Compound  Symmetry  Case  Functional  Remark  Result  experiment
YSc₂N₃  P-3m1  -2.4% (0001) biaxial strain  MACE-MPA-0+D3(BJ) (machine-learned potential)  -  lowest optical phonon at the zone centre (negative if imaginary) 159.6 cm⁻¹  -
MoSTe  R3m  -2.4% (0001) biaxial strain  rev-vdW-DF2  without LO-TO splitting  highest zone-center phonon frequency 413 cm⁻¹  -
ordered Ge₀.₅Si₀.₅O₂  P2₁  [100] axis strained uniaxially by +3%  DFT (PBE)  -  energy relative to the unstrained cell 1.947 meV/atom; uniaxial stress, positive in tension 1.579 GPa  -
Sc2InGaSe6  R3  -  DFT (PBEsol)  doubtful: the gap is so narrow that the bands may be inverted  hole mass (harmonic mean over directions) 0.670 m_e  -
Rb₂AgPO₄  P2₁/m  -  DFT (PBEsol)  -  formation energy -1.9 eV per atom  -
Ir₃Co₇  P3m1  under an applied pressure of 10 GPa  DFT (PBEsol)  doubtful: the cell isn't fully relaxed  net magnetic moment 1.0 μB per atom  -
SrCaSn₂O₆  P4/mmm  -  rigid-ion Morse (force field)  -  lowest optical phonon at the zone centre (negative if imaginary) -156.7 cm⁻¹  -
ScGe₂SbS₅  -  atomically thin sheet, -1% in-plane biaxial strain  TPSS  doubtful  electron affinity 5.5 eV  -
InGaO₃  R3c  -  PET-OMat-S (machine-learned potential)  -  volume 12 Å³ per atom  InGaO3 (P63/mmc): volume 11.42 Å³/atom (diffraction)
zinc blende Si₀.₅Ge₀.₅  F-43m  -  RPBE  -  volume 23 Å³ per atom  -
WMo₅N₆  P-3m1  -  PET-OMAD-S (machine-learned potential)  -  volume 10 Å³ per atom  -
L12-ordered Fe₃Pt  -  +1% (001) biaxial strain  DFT (r2SCAN)  -  lowest optical phonon at the zone centre (negative if imaginary) 106.0 cm⁻¹  -
BaSnHf₂O₆  Pmm2  +1.6% (001) biaxial strain  DFT (PBEsol)  -  volume 14 Å³ per atom  -
Ge₂SiC  Pmm2  [010] axis strained uniaxially by -2%  PET-MAD-S 1.6 (machine-learned potential)  doubtful: it relaxed to a cell whose proportions differ from the given one's by over 8%  energy relative to the unstrained cell 2.831 meV/atom; uniaxial stress, positive in tension -2.973 GPa  -
SmAuSi  P4/nmm  -  DFT (PBE)  -  density of states within about 0.2 eV of the Fermi level 2.745 states/eV per atom; spin polarisation near the Fermi level 76.54 %; largest spin moment on one atom 5.419 μB  -
strontium gallium tantalate  I4/m  -  WC  -  calculated band gap 4.1 eV  -
HgCdSeTe  Pmm2  on the lattice of HgZnSeTe  hybrid DFT (HSE06)  -  calculated band gap 0.7 eV  -
MnBi₂S₄  -  atomically thin sheet, -0.5% in-plane biaxial strain  DFT (PBEsol)  -  largest spin moment on one atom 4.250 μB; energy relative to the unstrained cell 0.501 meV/atom; mean in-plane stress, positive in tension -0.674 N/m  -
CuInF₄  Cmmm  -  DFT (PBE)  -  net magnetic moment 0.0 μB per atom  -
ZrNbN₂  R-3m  -  optB86b-vdW  doubtful: it includes the strain energy of another functional's geometry  energy relative to the P3m1 order -10.61 meV/atom  -
W₂As₃  C2/m  -  SevenNet-l3i5 (machine-learned potential)  -  volume 18 Å³ per atom  -
ordered Sc₀.₂₅Al₀.₇₅N  P3m1  -  WC  -  hole mass (harmonic mean over directions) 1.323 m_e  -
SnSSe  Cm  +2.4% (100) biaxial strain  PET-OMAD-S+D3(BJ) (machine-learned potential)  -  volume 23 Å³ per atom  -
Pt₂Ru₂GeSi₃  Pm  +3% (001) biaxial strain  DFT (PBE)  doubtful  density of states within about 0.2 eV of the Fermi level 0.207 states/eV per atom  -